DFT results

## ReMo2Mn (space group F-43m)
MS2 results
remark: not the ground state
average volume per atom: 14 Å3/atom

## Ni6SbAs (space group Cmmm)
GGA-PBEsol results
incompressibility: 198 GPa

## SrMg2InGa (space group Fmm2)
r2SCAN+SOC results
D(E) averaged from about 0.4 eV below to about 0.4 eV above EF: 0.465 states/eV per atom

## Ba₂H₃Br (space group P3̄m1), under +4.5% shear between [112̄0] and [11̄00]
PBE0 results
theoretical band gap Eg: 3.8 eV

## antiperovskite Ni₃ZnC
PET-OMat-S (machine-learned potential) results
highest Gamma-point phonon wavenumber of the calculated cell: 719.8 cm⁻¹

## PdB (space group I4/mmm)
r²SCAN results
average volume per atom: 13 Å3/atom

## Sc₂CaSnO₆ (space group R3)
GGA-PBEsol results
formation energy from the elements: -2.9 eV per atom

## D022 VPd₃ (space group I4/mmm), +1% (001) biaxial strain
r²SCAN results
lowest ω_opt(Γ) (< 0 if imaginary): 141.8 cm⁻¹

## Pb₅HgSe₄Te₂ (space group P6̄m2)
LDA results
formation energy from the elements: -0.2 eV per atom

## Tl₂SbBi (space group I4̄2d)
MACE-MPA-0 (machine-learned potential) results
remark: without LO-TO splitting
ω_max(Γ): 121 cm⁻¹

## BaNb2O6 (space group C2/m)
r²SCAN results
theoretical minimum direct energy gap: 4.061 eV
experimental value: BaNb2O6 (C2221): band gap = 3.77 eV (powder, diffuse reflectance)

## RhCu₂Ga (space group P4/mmm)
LDA results
D(E) averaged from about 0.2 eV below to about 0.2 eV above EF: 0.217 states/eV per atom
average Fermi velocity: 6.870 10⁵ m/s

## EuOH (space group R3̄m)
GGA-PBEsol results
average volume per atom: 13 Å3/atom

## HfZr2 (space group P6/mmm)
SevenNet-l3i5 (machine-learned potential) results
lowest ω_opt(Γ) (< 0 if imaginary): 40.57 cm⁻¹

## NbMoN (space group P4/nmm)
SevenNet-l3i5 (machine-learned potential) results
lowest ω_opt(Γ) (< 0 if imaginary): 101.2 cm⁻¹

## MoS3 (space group Imma), +2% biaxial strain in the (001) plane
r²SCAN results
cell length a: 6.966 Å
lattice parameter b: 8.216 Å
lattice parameter c: 5.467 Å
volumetric mass density: 4.079 g/cc
mean nearest-neighbour distance: 2.259 Å
minimum distance from Mo to its nearest neighbors: 2.339 Å

## wurtzite zinc(II) sulfide (space group P6₃mc), under +4.5% shear between [11̄00] and [0001]
HSE results
mean nearest-neighbour distance: 2.343 Å
minimum distance from S to its nearest neighbors: 2.342 Å
maximum first-shell S–neighbour separation r_max: 2.359 Å

## CuNi4AlP (space group P4/mmm), on the lattice of PdNi4AlP
HSE results
D(E) averaged from about 0.2 eV below to about 0.2 eV above EF: 0.311 states/eV per atom

## HfPb₂ (space group P4/nmm), keeping the HfSb₂ lattice
HSE results
D(E) averaged from about 0.2 eV below to about 0.2 eV above EF: 0.523 states/eV per atom

## Cd₂SnZn₂Te₅ (space group Imm2)
TASK results
theoretical minimum direct energy gap: 2.000 eV

## Cd₄BeTe₅ (space group R3m), +2% strain along [0001], no Poisson relaxation
GGA-PBEsol results
lowest ω_opt(Γ) (< 0 if imaginary): 22.72 cm⁻¹

## LaYGe₂ (space group Amm2)
optPBE-vdW results
formation energy from the elements: -0.8 eV per atom

## vacancy-ordered double perovskite rubidium hexabromostannate, +1.5% (001) biaxial strain
r²SCAN results
energy relative to the unstrained structure: 0.762 meV/atom
mean biaxial stress (tension positive): 0.251 GPa

## Zr₃GeO₈ (space group P4̄3m)
MACE-MPA-0 (machine-learned potential) results
incompressibility: 230 GPa

## YAl2N3 (space group Cmc21)
PET-OMAD-S (machine-learned potential) results
κl,avg (300 K): 14.77 W/m-K
mean κ_lat of the monoisotopic crystal at T = 300 K: 14.78 W/m-K

## CaTlO₆I (space group P312)
RS-DDH+SOC results
theoretical band gap Eg: 4.1 eV

## reidite (ZrSiO4) (space group I41/a)
LDA results
theoretical band gap Eg: 4.1 eV
experimental value: ZrSiO4 (I41/amd): band gap = 7.1 eV (estimate from synchrotron-excited luminescence spectra)

## LaHfIr2 (space group P4/mmm)
PET-OMat-S (machine-learned potential) results
elastic stiffness coefficient c44: 30.57 GPa
Poisson's ratio (Voigt–Reuss–Hill average): 0.359
longitudinal acoustic velocity (polycrystalline average): 3.708 km s⁻¹
transverse sound velocity vt of the polycrystalline aggregate: 1.739 km s⁻¹
Debye temperature derived from elastic moduli: 214.4 K

## RbZn₂BO₃Cl₂ (space group R32), at 3 GPa
LMBJ results
theoretical minimum direct energy gap: 7.104 eV

## BaLaO (space group P4/nmm)
LDA results
D(E) averaged from about 0.2 eV below to about 0.2 eV above EF: 1.402 states/eV per atom

## CsAuSe₃ (space group C2/c), under +2.4% shear between [001] and [010]
DD-r2SCANH results
theoretical minimum direct energy gap: 1.997 eV

## TaRu5Al4 (space group P4/mmm)
PET-MAD-S 1.6 (machine-learned potential) results
G_VRH: 113.5 GPa
Hill-averaged Young's modulus: 287.4 GPa
elastic stiffness coefficient c11: 355.3 GPa
elastic stiffness coefficient c12: 136.0 GPa
elastic stiffness coefficient c13: 123.8 GPa
elastic stiffness coefficient c33: 362.6 GPa